FrTlPb (Cm) by r2SCAN -> volume 46.3 Å³/atom
rhombohedral MnNa3Se8Sn3 (R-3m) by r²SCAN+rVV10 -> volume 24.8 Å³/atom
Cd4MnSe5 (I-4) by r²SCAN+rVV10 -> volume 27.6 Å³/atom
hexagonal Mg2Ni3Si (P6_3/mmc) by r2SCAN -> volume 12.9 Å³/atom
monoclinic Pd4PtTi (C2/m) by r2SCAN -> volume 14.9 Å³/atom
monoclinic PtRhSb6 (C2/m) by r²SCAN+rVV10 -> volume 25.7 Å³/atom
tetragonal Cu3Se4Si (I-42m) by r2SCAN -> volume 20.5 Å³/atom
Cr3SeI7 (P3m1) by r²SCAN+U+rVV10 -> volume 31.5 Å³/atom
tetragonal B2CrMn5V2 (P4/mbm) by r2SCAN -> volume 11.0 Å³/atom
Y2ScCu4Ge2Si2 (Immm) by r2SCAN -> volume 16.5 Å³/atom
MoMnPt2 (P4/mmm) by r2SCAN -> volume 14.9 Å³/atom
orthorhombic GaSi3Y3 (Imm2) by r2SCAN -> volume 21.0 Å³/atom
monoclinic O6Pb2TiZr (Pm) by r2SCAN -> volume 13.7 Å³/atom
tetragonal CFe6Ge2 (P4/mmm) by r2SCAN -> volume 11.7 Å³/atom
cubic AsBaPd (P2_13) by r²SCAN+rVV10 -> volume 25.6 Å³/atom
triclinic Br8Hg2K2Ni (P-1) by r²SCAN+U+rVV10 -> volume 29.9 Å³/atom
Co5Ni4Pt4 (I4/m) by r2SCAN -> volume 12.3 Å³/atom
hexagonal CsTe2U (P6_3/mmc) by r²SCAN+rVV10 -> volume 41.3 Å³/atom
rhombohedral F12RuTl2Zn3 (R-3m) by r2SCAN -> volume 15.7 Å³/atom
orthorhombic GaTi6Zn5 (Cmmm) by r2SCAN -> volume 15.3 Å³/atom
triclinic C16H10F4I2N6O2 (P-1) by r²SCAN+rVV10 -> volume 11.5 Å³/atom; vs experiment: volume 12.45 Å³/atom (293 K, diffraction)
Rb6OSe2 (P-3m1) by r²SCAN+rVV10 -> volume 32.0 Å³/atom
rhombohedral Al8Fe9Hf2 (R-3m) by r2SCAN -> volume 13.9 Å³/atom
Sc2Ni2Ga (C2/c) by r2SCAN -> volume 15.8 Å³/atom